[PW91] Mn₄CdS₅ (R-3m, #166): calculated band gap = 0.00 eV
[DFT-LDA] ZrMg₂SiO₆ (Pmm2, #25) (remark: doubtful: it includes the strain energy of another functional's geometry): formation energy = -3.00 eV per atom
[HSE06@PBE] AlGa₃O₆ (Cm, #8), -0.8% biaxial strain in the (100) plane: calculated smallest direct gap = 4.340 eV; vs expt.: Al0.5Ga1.5O3 (alloy, monoclinic beta, C2/m): band gap = 5.15 eV (film, XPS energy loss onset)
[GGA-PBEsol] ZrMo3N4 (P-3m1), +2.25% shear strain between [1-100] and [0001]: density of states within about 0.2 eV of the Fermi level = 0.381 states/eV per atom, energy relative to the unstrained cell = 4.385 meV/atom, shear stress = 6.027 GPa